When Cs4IrS4 in C2/m, #12 (under uniaxial strain of -1.5% in the [100] direction) is calculated with HSE06 (remark: not the ground state), the net moment is 0.33 μB/atom.

We ran LDA on ordered GeSe0.5Te0.5 in Pmn2_1, #31 and found that its volume is 24.2 Å³/atom.

We ran LDA on Nb4MoGe3 in I4/mcm, #140 (remark: doubtful: it includes the strain energy of another functional's geometry) and found that its energy of formation is -0.49 eV/atom.

We ran LDA on Zr4GaB in P4/mcc, #124 and found that its energy of formation is -0.43 eV/atom.

When MgPdGa in P21/c is calculated with PBEsol, the lowest optical phonon at the zone centre (negative if imaginary) is 49.38 cm⁻¹.

When SnB2ZrO6 in R-3, #148 is calculated with r2SCAN, the theoretical smallest direct gap is 3.795 eV.

When C26H16O2 in P2_1/c, #14 (under biaxial strain of +2% in the (010) plane) is calculated with r2SCAN+D3(BJ)-ATM, the mean electron mass is 1.85 m_e.

We ran mBJ on Cd2LuSbO6 in C2/m, #12 (with the lattice vectors of Ca2LuSbO6) (remark: doubtful) and found that its hole mass (harmonic mean over directions) is 2.734 m_e.

When Pb4CdS3Se2 in I4/mmm, #139 is calculated with GW (G0W0@r2SCAN), the theoretical band gap is 0.97 eV.

We ran PBEsol on ordered Sn0.1Ge0.3Si0.6 in Imm2, #44 ([001], [010] shear strain component = +1.5%) (remark: doubtful: the gap is so narrow that the bands may be crossed or inverted) and found that its theoretical smallest direct gap is 0.030 eV.

When 2H-SrNiO3 is calculated with PBEsol, the energy of formation is -1.76 eV/atom.

When Co5Al in P4/mmm, #123 is calculated with HSE06, the density of states within about 0.2 eV of the Fermi level is 0.372 states/eV per atom, the spin polarisation near the Fermi level is -39.12 % and the largest spin moment on one atom is 2.225 μB.

We ran r2SCAN on ordered KPbAs0.5Sb0.25P0.25 in Cm, #8 and found that its mean electron mass is 0.30 m_e.

When Ti3Mo2Al in P4/mmm is calculated with optB88-vdW, the density of states within about 0.2 eV of the Fermi level is 1.048 states/eV per atom.

Measurements on C12H12O4 (C2/m) at ambient pressure find a volume of 9.20 Å³/atom (293 K, diffraction). When C12H12O4 in C2/m, #12 (pressure: 3 GPa) is calculated with rVV10, the volume is 7.6 Å³/atom.

When CdCuAs in I41md is calculated with r2SCAN, the density is 7.307 g/cm³, the mean distance to the nearest neighbour is 2.543 Å, the lattice constant a is 3.962 Å, the lattice constant c is 14.53 Å and the mean distance from the Cd site to its 12 nearest neighbours is 3.081 Å.